half-Heusler SnPdZr by r2SCAN -> volume 21.4 Å³ per atom; vs observed: volume 21.05 Å³/atom (diffraction)
tetragonal Al3FeSc2Ca2 (space group P4/mmm, #123), double counting: fixed, bands: r2scan, kelvin: 600 by r2SCAN+DMFT at 600 K with a fixed double counting, paramagnetic -> paramagnet's gap by DMFT 0.0 eV, paramagnet's largest lasting local moment along one axis by DMFT 2.26 μB, largest instantaneous local moment along one axis by DMFT 2.45 μB
Rb2Mg3H8 (space group R-3m) by HSE06 -> computed band gap 4.19 eV
orthorhombic CuGdBaTe3(130) surface (space group Cmcm, #63) by r2SCAN -> surface energy 0.36 J/m²
Ti6PtGa (space group Pm-3), (210) surface by r2SCAN -> work function 3.89 eV
tetragonal BiAl2P (space group I-42d, #122) by AFQMC on cohesion (against r2SCAN+rVV10) -> correction by AFQMC to the cohesive energy -0.04 eV per atom
monoclinic BeSrF4 (space group P21/c, #14) by diffusion Monte Carlo on cohesion (with LDA's fixed nodes) -> cohesive energy by diffusion Monte Carlo 5.43 eV per atom
tetragonal Ni2CaAs2 (space group I4/mmm, #139) by the RPA on formation and cohesion (on r2SCAN's orbitals) (remark: from grey As) -> formation energy by the RPA -0.651 eV per atom